WO2ClF (Cc) by r2SCAN+D4 → energy per unit area required to peel a layer from the bulk 9.9 meV/Å², monolayer ionization potential 8.917 eV, net sheet magnetisation of a free-standing layer 0 μB per nm², calculated difference between the minimum direct gap and the fundamental band gap of the freestanding monolayer 0.16 eV, calculated band gap increase from bulk to freestanding monolayer 0.01 eV
scheelite GdVO4 by r2SCAN → volume per atom 12.2 Å³/atom; vs measured: GdVO4 (I41/amd): volume 13.86 Å³/atom (293 K, diffraction)
(010) Sc5Sn surface (Cmcm) by r2SCAN (remark: on (010), with the saddle 4.50 eV below the gas) → N2 dissociation barrier starting from the gas-phase molecule at the r2SCAN level 0.00 eV
(130) LaRu4B4 surface (P4_2/n) by r2SCAN → surface energy 2.18 J/m²
La2Rh2In (P4/mbm) by r2SCAN+rVV10 → surface energy γ of the lowest-energy face in its most stable termination 0.74 J/m², Φ (lowest-energy face, lowest-energy termination) 2.90 eV
Ta4BeGe (P4/mcc) by r2SCAN → heat of formation -0.35 eV atom⁻¹
Sc4As3Te (Cmmm), H_i center by r2SCAN → interstitial hydrogen binding energy -0.74 eV, excess volume of the cell with one added H atom over the pristine cell 3.8 Å^3, change in total magnetic moment of the cell on adding one H atom 0.00 μ_B
Hg2O(NO3) (P2_1/c) by r2SCAN+D4 → calculated direct gap Eg^dir 1.88 eV
Bi2Cd3Al2Te3 (R3m) by r2SCAN+rVV10 → theoretical density 5.93 g/cm³, energy above the convex hull of competing phases 13 meV/atom, E_coh per atom 2.70 eV atom⁻¹
(11-20) AgCuGa2O4 surface (P-6m2) by r2SCAN (remark: on (11−20), N next to Ga, H to O) → energy barrier for NH3 dissociation from the molecularly adsorbed state (r²SCAN) 0.47 eV, r2SCAN saddle-point energy for NH3 dissociation -0.699 eV
Hf2BBi (P6_3/mmc) by r2SCAN → shear elastic modulus 61 GPa, E 156 GPa
Pt2Si (I4/mmm) by r2SCAN → shear elastic modulus 76 GPa, E 205 GPa